Calculated properties

LaRuAsN (No. 129); r2SCAN; cell volume per atom: 17.3 A^3/atom
Ag2MnTe3 (C2/c); r2SCAN+rVV10; cell volume per atom: 25.2 A^3/atom
TaFe4Sn (No. 216); r2SCAN; cell volume per atom: 14.0 A^3/atom
LaFe3 (No. 166); r2SCAN; cell volume per atom: 16.9 A^3/atom
Y2ScRu (Pnma); r2SCAN; cell volume per atom: 25.1 A^3/atom
NbSn3 (No. 44); r2SCAN; cell volume per atom: 23.4 A^3/atom
Na3NiSn3O8 (No. 166); r2SCAN+U; cell volume per atom: 12.8 A^3/atom
Ba2Zn3Sn5 (No. 72); r2SCAN; cell volume per atom: 27.2 A^3/atom
MgHf2Rh4Sn (No. 166); r2SCAN; cell volume per atom: 16.4 A^3/atom
MnF2·2H2O (No. 12); r2SCAN+U+rVV10; cell volume per atom: 8.8 A^3/atom
Na3USb3Se8 (R-3m); r2SCAN+rVV10; cell volume per atom: 27.1 A^3/atom
Ba5Zn2(BO3)4F2 (C2/c); r2SCAN; cell volume per atom: 14.5 A^3/atom
Na2SrCeTe4 (No. 10); r2SCAN+rVV10; cell volume per atom: 33.4 A^3/atom
AsP3 (No. 6); r2SCAN+rVV10; cell volume per atom: 21.2 A^3/atom
C5H10N2O6 (No. 4); r2SCAN+rVV10; cell volume per atom: 8.5 A^3/atom [experimental value: volume 9.01 Å³/atom (80 K, diffraction)]
FrCeS2 (No. 194); r2SCAN+rVV10; cell volume per atom: 32.2 A^3/atom